Computed values

Calculations on CSi5N8 (space group I-4) with GGA-PBEsol (remark: doubtful) yield a hole effective mass m$_{h}$* harmonically averaged over directions of 1.408 mₑ. With GGA-PBEsol, we obtain for ScTaO$_{4}$ (space group #4) (remark: without LO-TO splitting) an ω$_{max}$(Γ) of 811 1/cm. Calculations on ZrSi4C3Ge2 (space group P3m1) with GGA-PBE (remark: doubtful: it includes the strain energy of another functional's geometry) yield an E$_{form}$ of 0.0 eV per atom. Calculations on InGa$_{2}$As$_{3}$ (space group #156) with GGA-PBEsol yield a bulk elastic modulus of 63 GPa. With r²SCAN, we obtain for TaGeSi (space group #43) (+1.5% uniaxial strain along [100]) an electronic DOS in a window of about ±0.2 eV centered on the Fermi energy of 0.266 states/eV per atom, an energy difference ΔE with respect to the unstrained lattice of 3.515 meV/atom and a σ (uniaxial, tension positive) of 4.862 GPa. With PET-MAD-S 1.6 (machine-learned potential), we obtain for WRuO$_{4}$ (space group #65) (-2% biaxial strain in the (010) plane) a cell volume per atom of 11 Å³/atom. Calculations on Co$_{2}$Pt$_{2}$PdNi (space group #12) with SevenNet-0 (machine-learned potential) yield an E$_{form}$ of -0.1 eV per atom. Calculations on Bi$_{2}$Se (space group #164) (-0.5% biaxial strain in the (0001) plane) with r²SCAN+D3(BJ) yield a cell volume per atom of 31 Å³/atom. Calculations on SnSi$_{4}$C$_{3}$Ge$_{2}$ (space group #156) with DFT-LDA yield a cell volume per atom of 14 Å³/atom. With LAK, we obtain for MoTiCN (space group P4/mmm) an electronic DOS in a window of about ±0.2 eV centered on the Fermi energy of 0.478 states/eV per atom and a mean carrier speed at the Fermi energy of 6.403 10⁵ m/s. Calculations on ordered Ge$_{1.5}$Si$_{1.5}$N$_{4}$ (space group #6) (+1.5% biaxial strain in the (001) plane) with GGA-PBEsol yield a m$_{e}$* of 0.35 mₑ. Calculations on BaSrZr2O6 (space group P4/mmm) with GGA-PBE yield a calculated band gap of 3.3 eV. With DFT-LDA, we obtain for ordered AlP$_{0.5}$As$_{0.5}$ (space group #156) (at 2 GPa) a calculated lowest direct band-gap energy E$_{dir}$ of 1.877 eV. With GGA-PBEsol, we obtain for rocksalt HfN (space group #225) a cell volume per atom of 11 Å³/atom. When it is measured, the volume is 11.53 Å³/atom (diffraction). With GGA-PBE, we obtain for GaIn2AsSb2 (space group P3m1) a mass density of 5.334 g/cm^3, a mean NN distance of 2.697 Å, an a-axis length of 4.490 Å, a c of 11.02 Å and an average distance from the In site to its 4 nearest neighbors of 2.769 Å. With r²SCAN, we obtain for Sc4Al3N7 (space group R-3m) (R-3m order with 14% unlike pairs) a mass density of 4.221 g/cm^3, a mean NN distance of 2.151 Å, an a-axis length of 3.053 Å and a c of 52.45 Å.